Calculations on Be$_{2}$MgTe$_{3}$ in Cc with r²SCAN yield a volume per atom of 26 Å^3/atom.
Calculations on Ba$_{4}$O$_{6}$Rh in I4/mmm with r²SCAN yield a volume per atom of 18 Å^3/atom.
With r2SCANh, we obtain for Mo2O3 in R-3c a volume per atom of 11 Å^3/atom.
Experimentally, AgTe3 (R3m) has a volume of 28.44 Å³/atom (diffraction). With r²SCAN, we obtain for AgTe$_{3}$ in Im-3m a volume per atom of 29 Å^3/atom.
With r²SCAN, we obtain for Na$_{4}$Sn in I4/m a volume per atom of 29 Å^3/atom.
In the lab, WSi2 (I4/mmm) shows a volume of 13.48 Å³/atom (diffraction). With HSE06, we obtain for hexagonal WSi2 in P6222 a volume per atom of 13 Å^3/atom.
Calculations on ErGa$_{3}$Os in Pm-3m with r²SCAN yield a volume per atom of 17 Å^3/atom.
Calculations on CuIn$_{2}$Y in Cmcm with r2SCAN+rVV10 yield a volume per atom of 21 Å^3/atom.
With r2SCAN+rVV10, we obtain for Cd5TeS4 in I-4 a volume per atom of 27 Å^3/atom.
Calculations on NbSiSb in P4/nmm with r²SCAN yield a volume per atom of 18 Å^3/atom.
Calculations on Ag$_{2}$CdGa$_{2}$S$_{8}$Zn$_{3}$ in P1 with r²SCAN yield a volume per atom of 21 Å^3/atom.
With r²SCAN, we obtain for AsTl$_{12}$ in Im-3 a volume per atom of 30 Å^3/atom.
With r2SCAN+U, we obtain for Mn2GeO4 in Pnma a volume per atom of 12 Å^3/atom.
In experiments on SrPo (Fm-3m), the volume is 39.23 Å³/atom (diffraction). With r²SCAN, we obtain for rock salt strontium polonide a volume per atom of 40 Å^3/atom.
With r²SCAN, we obtain for Hf$_{4}$LuN$_{5}$ in R-3m a volume per atom of 12 Å^3/atom.
With GGA-PBEsol, we obtain for L12 NbRu$_{3}$ in Pm-3m a volume per atom of 14 Å^3/atom.